## MoSi2-type Ti2Pd (space group I4/mmm), -4.5% biaxial strain in the (100) plane
PET-OMat-S (machine-learned potential) results
remark: without LO-TO splitting
highest-frequency Γ mode without LO–TO splitting: 321 cm⁻¹

## antiperovskite Mn4N
PET-OMat-S (machine-learned potential) results
remark: without LO-TO splitting
highest-frequency Γ mode without LO–TO splitting: 612 cm⁻¹

## TiTaIn2 (space group P4/mmm)
MACE-MPA-0 (machine-learned potential) results
remark: without LO-TO splitting
highest-frequency Γ mode without LO–TO splitting: 188 cm⁻¹

## Hf2S (space group P63/mmc), biaxially strained by -1.5% in the (0001) plane
HSE06 hybrid DFT results
remark: without LO-TO splitting
highest-frequency Γ mode without LO–TO splitting: 330 cm⁻¹

## Rh2ZnAl (space group Fm-3m), [001] axis strained uniaxially by +1%
MACE-MPA-0 (machine-learned potential) results
remark: without LO-TO splitting
highest-frequency Γ mode without LO–TO splitting: 278 cm⁻¹

## rock-salt ScN, [111] axis strained uniaxially by +1.5%
SOGGA results
remark: without LO-TO splitting
highest-frequency Γ mode without LO–TO splitting: 309 cm⁻¹
lab value: ScN (Fm-3m): highest zone-centre phonon 340.7 cm⁻¹ (film, spectroscopic ellipsometry)

## Rh2CuAl5 (space group Pm)
MACE-MPA-0 (machine-learned potential) results
remark: without LO-TO splitting
highest-frequency Γ mode without LO–TO splitting: 396 cm⁻¹

## BaPdCuGa (space group R3m), biaxially strained by +1.5% in the (0001) plane
GGA-PBEsol results
remark: without LO-TO splitting
highest-frequency Γ mode without LO–TO splitting: 192 cm⁻¹

## In3GaAl2P6 (space group P3m1)
GGA-PBEsol results
remark: without LO-TO splitting
highest-frequency Γ mode without LO–TO splitting: 445 cm⁻¹

## TaMo2N (space group C2/m)
HSE06 hybrid DFT results
remark: without LO-TO splitting
highest-frequency Γ mode without LO–TO splitting: 682 cm⁻¹

## CaScSe2 (space group R-3m)
SevenNet-l3i5 (machine-learned potential) results
remark: without LO-TO splitting
highest-frequency Γ mode without LO–TO splitting: 208 cm⁻¹

## InGaSSe2 (space group Cc), biaxially strained by -1% in the (010) plane
r2SCAN meta-GGA results
remark: without LO-TO splitting
highest-frequency Γ mode without LO–TO splitting: 382 cm⁻¹